Computed values

Sb2Se2Te in R-3m, 2D form, 2 ML by r2SCAN+D4 -> computed smallest direct gap 0.623 eV
Al5GaAs6 (10-10) in P31m, 12.1 Å thin film by HSE06@PBE -> computed smallest direct gap 2.328 eV
In2AlSb3 in P3m1 by DFT (LDA) -> computed smallest direct gap 0.241 eV
CdI2-type HfSe2, 2D form, 2 ML by GLLB-SC -> computed smallest direct gap 2.162 eV [measured: bulk HfSe2 (1T, P-3m1): smallest direct gap 2.02 eV (reflectivity)]
InN (10-10), 9.2 Å thin film by HSEsol -> computed smallest direct gap 0.999 eV [measured: bulk InN (wurtzite, P63mc): band gap 0.7 eV (298 K, approximate)]
Mg2SSe in R3m by HSE06@PBE -> computed smallest direct gap 3.794 eV
Bi3SbTe6 in Cm by DFT-HSE06 -> computed smallest direct gap 0.425 eV
rock-salt ScN by PBE0 -> computed smallest direct gap 2.704 eV [measured: smallest direct gap 2.1 eV (rock-salt)]
ZnSiS3 in Cc, (010) surface, 22.2 Å film by DFT-PBEsol -> computed smallest direct gap 2.042 eV
GaAs by HSE06@PBE -> computed smallest direct gap 1.127 eV [measured: band gap 1.43 eV (zincblende)]
ordered Si1.5Ge0.5C (100) in C2, 14.9 Å thin film by DFT-PBE -> computed smallest direct gap 0.237 eV
ordered GaAs0.4Sb0.6 in Imm2 by HSEsol -> computed smallest direct gap 0.535 eV
4H-CdI2 in P6_3mc by HSE06@PBE -> computed smallest direct gap 3.154 eV [measured: smallest direct gap 3.8 eV (at an unstated temperature, by optical reflectivity, on a single crystal)]
In2AlP3 (010) in Imm2, 6.1 Å thin film by HSE06@PBE -> computed smallest direct gap 1.668 eV
SiO2 (010) in Cc, 4.4 Å thin film by PBE+D3 -> computed smallest direct gap 5.596 eV [measured: bulk SiO2 (P42/mnm): optical gap 8.75 eV (single crystal, 290 K, optical absorption threshold)]
SnOS in P213, (001) surface, 5.7 Å film by HSE06@PBE -> computed smallest direct gap 1.454 eV